Within PET-OMat-S (machine-learned potential), tetragonal LaVO4 in I41/a is found to have a volume of 14 Å³/atom. Experimentally, LaVO4 (P21/c) has a volume of 13.91 Å³/atom (diffraction). cubic RuSi2 in Fm-3m was studied in OFR2, where its density of states within about 0.2 eV of the Fermi level equals 0.738 states/eV per atom and its mean Fermi velocity equals 5.664 10⁵ m/s.